First-principles data

Stillinger-Weber (force field) gives Cd2HgSSe2 (I-4m2, No. 119) an average volume per atom of 26.9 Å3/atom.
DFT (r2SCAN) predicts that 10H-ZnS (-0.8% equibiaxial strain in (0001)) has an average volume per atom of 19.3 Å3/atom. Experimentally, unstrained ZnS (10-layer polytype, P63mc) has a volume of 19.76 Å³/atom (diffraction).
rev-vdW-DF2 predicts that NbReSTe3 (P3m1, No. 156) has an average volume per atom of 23.8 Å3/atom.
optB86b-vdW predicts that orthorhombic As has an average volume per atom of 22.9 Å3/atom. Experimentally, it has a volume of 22.13 Å³/atom (diffraction).
rigid-ion Morse (force field) predicts that ordered Sn0.5Si0.5O2 (P63, No. 173) (12 GPa) has an average volume per atom of 16.6 Å3/atom.
DFT (PBEsol) gives Na2H2OS (Pm, No. 6) an average volume per atom of 14.0 Å3/atom.
DFT (PBEsol) predicts that Ta2NbV3N6 (P-6, No. 174) (+2% equibiaxial strain in (0001)) has an average volume per atom of 10.6 Å3/atom.
PET-MAD-S 1.6 (machine-learned potential) gives PtCo2NiSi8 (P4/mmm) (at 4 GPa) an average volume per atom of 13.1 Å3/atom.
PET-OMAD-S (machine-learned potential) gives GeSiO4 (Cmmm) (+0.8% uniaxial strain along [100]) an average volume per atom of 8.7 Å3/atom.
DFT (PBE) predicts that CSn3 (P-4m2, No. 115) has an average volume per atom of 25.4 Å3/atom.
optB88-vdW predicts that wurtzite GaN (P63mc) has an average volume per atom of 11.9 Å3/atom. Experimentally, it has a volume of 11.52 Å³/atom (diffraction).
rigid-ion Morse (force field) predicts that Mg3Zn4O7 (R3m, No. 160) (R3m ordered phase, 14% dissimilar pairs) has an average volume per atom of 11.8 Å3/atom.
DFT (PBE) predicts that Cu2NiSn (Pm, No. 6) (+0.5% [100] uniaxial strain) has an average volume per atom of 14.3 Å3/atom. In the lab, unstrained Cu2NiSn (Fm-3m) shows a volume of 13.26 Å³/atom (diffraction).
PET-OMat-S (machine-learned potential) predicts that Si2GeN4 (P21/m, No. 11) (+2% [100] uniaxial strain) has an average volume per atom of 11.4 Å3/atom.
MACE-MPA-0 (machine-learned potential) gives ordered BeZnS0.5Te1.5 (Cm, No. 8) (+3% equibiaxial strain in (001)) an average volume per atom of 24.5 Å3/atom.
DFT (PBEsol) predicts that SrCdPb2S6 (I-42m, No. 121) has an average volume per atom of 26.4 Å3/atom.
PET-OMAD-S (machine-learned potential) gives ordered CsSnCl1.5Br1.5 (Pmm2, No. 25) (+1.2% equibiaxial strain in (001)) an average volume per atom of 36.3 Å3/atom.
DFT (PBE) predicts that fluorite-type SnO2 has an average volume per atom of 11.4 Å3/atom. In experiments on SnO2 (P42/mnm), the volume is 11.92 Å³/atom (diffraction).
rev-vdW-DF2 gives ZrGeO4 (P-4m2) an average volume per atom of 10.8 Å3/atom. When ZrGeO4 (I41/a) is measured, the volume is 10.41 Å³/atom (diffraction).
PW91 gives cubic CsCdCl3 (Pm-3m) an average volume per atom of 30.1 Å3/atom. As measured, it has a volume of 28.12 Å³/atom (diffraction).
DFT (PBE) gives Na6Cr2O8BrCl (P4mm) an average volume per atom of 16.9 Å3/atom.
CHGNet 0.3.0 (machine-learned potential) gives MgCdZnO3 (P3m1, No. 156) an average volume per atom of 11.1 Å3/atom.
MACE-MPA-0 (machine-learned potential) predicts that ordered AgIn0.5Ga0.5Se2 (Ama2, No. 40) has an average volume per atom of 27.7 Å3/atom.
DFT (r2SCAN) gives RbNaSe (F-43m) an average volume per atom of 35.9 Å3/atom.
DFT (PBEsol) gives Zn2SeTe (P-4m2) an average volume per atom of 25.1 Å3/atom.
PET-OMat-S (machine-learned potential) gives Al6N5As (Cm) an average volume per atom of 12.3 Å3/atom.
SCAN predicts that TiW2MoSi8 (Cmmm, No. 65) has an average volume per atom of 13.5 Å3/atom.
SevenNet-l3i5+D3(BJ) (machine-learned potential) gives ordered Hf0.8Zr0.2Se2 (P-3m1, No. 164) (-1.6% equibiaxial strain in (0001)) an average volume per atom of 24.0 Å3/atom.
MACE-MPA-0 (machine-learned potential) predicts that Li2NiZrO4 (C2/m, No. 12) has an average volume per atom of 10.3 Å3/atom.
PET-OMAD-S (machine-learned potential) gives wurtzite CdSe (P63mc) (+1.6% biaxial strain in the (11-20) plane) an average volume per atom of 28.6 Å3/atom. Experimentally, unstrained CdSe (P63mc) has a volume of 28.05 Å³/atom (diffraction).
DFT (PBE) gives Hf3ZrO8 (P-42m) (-0.5% biaxial strain in the (001) plane) an average volume per atom of 11.1 Å3/atom.
DFT (PBEsol) predicts that orthorhombic Co2P (-0.75% [001] uniaxial strain) has an average volume per atom of 10.2 Å3/atom. As measured, unstrained Co2P (Pnma) has a volume of 10.92 Å³/atom (diffraction).